Calculated properties

Task: estimate the optB88-vdW result for La3 S4 (space group I$\bar{4}$3d, no. 220).
Answer: lattice parameter along the a axis 8.742 Å
Measurements on it find a = 8.748 Å (Th3P4 type).

Q: What does vdW-DF-cx give for Pd (space group Fm-3m)?
A: The lattice parameter along the a axis is 3.885 Å.
Measurements on it find a = 3.88 Å.

Q: What does PBEsol give for KSi2P3 (space group C2/c)?
A: The lattice parameter along the a axis is 10.105 Å, the cell parameter along the b axis is 10.103 Å, the cell length c is 21.049 Å and the beta is 96.88 degrees.

Q: What does r2SCAN give for alpha-K$_2$Hg$_3$Sn$_2$S$_8$?
A: The lattice parameter along the a axis is 19.824 Å, the cell parameter along the b axis is 10.035 Å and the cell length c is 8.569 Å.
In the lab, K2Hg3Sn2S8 (Aea2) shows a = 19.563, b = 9.853, c = 8.467 Å (single crystal, single-crystal X-ray diffraction, on the paper's own axes).

Q: What does r2SCAN0 give for Ba3Zr2S7 (space group P42/mnm)?
A: The lattice parameter along the a axis is 7.106 Å and the cell length c is 25.415 Å.
In the lab, it shows a = 7.056, c = 25.371 Å (153 K, diffraction).

Q: What does RPBE give for Ba3InS4Cl (space group I4/mcm)?
A: The lattice parameter along the a axis is 8.614 Å and the cell length c is 14.714 Å.
Measurements on it find a = 8.361, c = 14.381 Å (296 K, diffraction).

Task: estimate the optB86b-vdW result for hcp Co.
Answer: lattice parameter along the a axis 2.473 Å and cell length c 3.995 Å
As measured, Co (P63/mmc) has a = 2.51, c = 4.09 Å (hcp, 298 K).

Q: What does r2SCAN+rVV10 give for 3C-GaP?
A: The lattice parameter along the a axis is 5.437 Å.
In the lab, it shows a = 5.45 Å (300 K).

Q: What does vdW-DF-cx give for orthorhombic Ni$_2$Si?
A: The lattice parameter along the a axis is 4.946 Å, the cell parameter along the b axis is 3.711 Å and the cell length c is 7.017 Å.
In the lab, it shows a = 7.061, b = 4.992, c = 3.741 Å (orthorhombic Co2Si-type, 300 K, Pbnm setting, powder x-ray diffraction, on the paper's own axes).

Task: estimate the BLYP result for gray As (space group R-3m) (remark: it relaxed far from the starting structure).
Answer: lattice parameter along the a axis 3.705 Å and cell length c 30.110 Å
Measurements on As (R-3m) find a = 3.76, c = 10.555 Å (powder, 298 K).

Task: estimate the PBE result for Al1 Sb1 (space group F$\bar{4}$3m, no. 216).
Answer: lattice parameter along the a axis 6.225 Å
When it is measured, a = 6.13 Å (single crystal, 300 K).

Q: What does rVV10 give for Cd1 Cs1 Se3 Tb1 (space group Cmcm, no. 63)?
A: The lattice parameter along the a axis is 4.317 Å, the cell parameter along the b axis is 15.846 Å and the cell length c is 11.237 Å.
Measurements on it find a = 4.261, b = 15.832, c = 11.11 Å (153 K, diffraction, on the paper's own axes).

Task: estimate the r2SCAN0 result for EuIn2As2 (space group P63/mmc).
Answer: lattice parameter along the a axis 4.218 Å and cell length c 17.998 Å
Experimentally, it has a = 4.207, c = 17.849 Å (hexagonal, single crystal, 150 K, single-crystal X-ray diffraction).

Task: estimate the PBEsol result for monoclinic KClO3 (space group P21/m).
Answer: lattice parameter along the a axis 4.645 Å, cell parameter along the b axis 5.601 Å, cell length c 7.081 Å and beta 109.14 degrees
Experiment gives it a = 4.657, b = 5.591, c = 7.099 Å (single crystal, single-crystal X-ray diffraction, on the paper's own axes).

Q: What does r2SCAN+D4 give for monoclinic SrCrO$_4$?
A: The lattice parameter along the a axis is 6.711 Å, the cell parameter along the b axis is 7.363 Å, the cell length c is 8.568 Å and the beta is 126.69 degrees.
Measurements on it find a = 7.065, b = 7.376, c = 6.741 Å (monazite-type, P21/n setting, powder XRD, on the paper's own axes).

Task: estimate the BEEF-vdW result for cotunnite-type SrH$_2$ (space group Pnma, no. 62).
Answer: lattice parameter along the a axis 6.431 Å, cell parameter along the b axis 3.889 Å and cell length c 7.374 Å
As measured, SrH2 (Pnma) has a = 6.361, b = 3.857, c = 7.303 Å (293 K, diffraction, on the paper's own axes).

Q: What does OFR2 give for NaCl-type UN?
A: The lattice parameter along the a axis is 4.834 Å.
Experimentally, it has a = 4.89 Å.

Q: What does revTPSS give for Er1 Si2 (space group P6/mmm, no. 191)?
A: The lattice parameter along the a axis is 4.054 Å and the cell length c is 3.811 Å.
In the lab, it shows a = 3.78 Å (hexagonal).

Task: estimate the revPBE+D3 result for F1 Hg1 (space group I4/mmm, no. 139).
Answer: lattice parameter along the a axis 3.792 Å and cell length c 10.942 Å
Experiment gives it a = 3.66, c = 10.9 Å (calomel type (D3_1)).

Q: What does PBEsol give for alpha-CsPbCl$_3$?
A: The lattice parameter along the a axis is 5.620 Å.
In experiments on CsPbCl3 (Pm-3m), a = 5.61 Å (cubic perovskite).

Task: estimate the OFR2 result for rock-salt NbC (space group Fm-3m).
Answer: lattice parameter along the a axis 4.476 Å
Experimentally, NbC (Fm-3m) has a = 4.47 Å (face centered cubic).

Q: What does revPBE+D3 give for kesterite-type Cu$_2$ZnSnS$_4$?
A: The lattice parameter along the a axis is 5.364 Å and the cell length c is 10.730 Å.
When it is measured, a = 5.434, c = 10.868 Å (kesterite, powder, X-ray diffraction).

Task: estimate the RPBE result for orthorhombic Ag$_2$CrO$_4$ (remark: it relaxed far from the starting structure).
Answer: lattice parameter along the a axis 12.989 Å, cell parameter along the b axis 7.194 Å and cell length c 6.358 Å
In the lab, Ag2CrO4 (Pnma) shows a = 10.065, b = 7.013, c = 5.538 Å (powder X-ray diffraction, on the paper's own axes).

Q: What does revPBE+D3 give for Eu1 Se2 (space group I4/mcm, no. 140)?
A: The lattice parameter along the a axis is 6.278 Å and the cell length c is 7.463 Å.
In the lab, Eu1 Se2 (I4/mcm) shows a = 6.396, c = 7.859 Å (tetragonal, single crystal, 273 K, single-crystal X-ray diffraction).

Task: estimate the optB88-vdW result for C15 HfV$_2$ (space group Fd$\bar{3}$m, no. 227).
Answer: lattice parameter along the a axis 7.278 Å
In the lab, HfV2 (Fd-3m) shows a = 7.386 Å (cubic).

Q: What does AM05 give for WAl4 (space group Cm)?
A: The lattice parameter along the a axis is 5.236 Å, the cell parameter along the b axis is 17.646 Å, the cell length c is 5.191 Å and the beta is 99.87 degrees.

Q: What does r2SCAN+rVV10 give for YBCO-124 (Ba2YCu4O8)?
A: The lattice parameter along the a axis is 3.849 Å, the cell parameter along the b axis is 26.899 Å and the cell length c is 3.840 Å.
Experimentally, Ba2YCu4O8 (Cmmm) has a = 3.842, c = 27.235 Å (orthorhombic Y124, Ammm, ceramic, Ammm setting, X-ray diffraction, on the paper's own axes).

Task: estimate the vdW-DF2 result for Co$_3$Al$_2$Si$_3$O$_{12}$ garnet.
Answer: lattice parameter along the a axis 11.719 Å
Experiment gives it a = 11.459 Å (diffraction).

Q: What does r2SCANh give for Tl2TeBr6 (space group P4/mnc)?
A: The lattice parameter along the a axis is 7.416 Å and the cell length c is 11.096 Å.
Measurements on Tl2TeBr6 (P4/mnc) find a = 7.468 Å (X-ray powder diffraction).

Q: What does optB86b-vdW give for CsGdCdSe3 (space group Cmcm)?
A: The lattice parameter along the a axis is 4.285 Å, the cell parameter along the b axis is 15.783 Å and the cell length c is 11.129 Å.
Experiment gives CsGdCdSe3 (Cmcm) a = 4.278, b = 15.832, c = 11.155 Å (153 K, diffraction, on the paper's own axes).

Task: estimate the AM05 result for h-HoMnO$_3$.
Answer: lattice parameter along the a axis 6.042 Å and cell length c 11.378 Å
As measured, it has a = 6.134, c = 11.41 Å (hexagonal, LuMnO3 type, prepared at 1400 °C, air-quenched).

Task: estimate the RPBE result for mullite-type BiMn$_2$O$_5$.
Answer: lattice parameter along the a axis 7.749 Å, cell parameter along the b axis 8.663 Å and cell length c 5.828 Å
In experiments on it, a = 7.53, b = 8.528, c = 5.754 Å (orthorhombic Pbam, phase P1 (magnetic ground state), 10 K, synchrotron powder XRD, on the paper's own axes).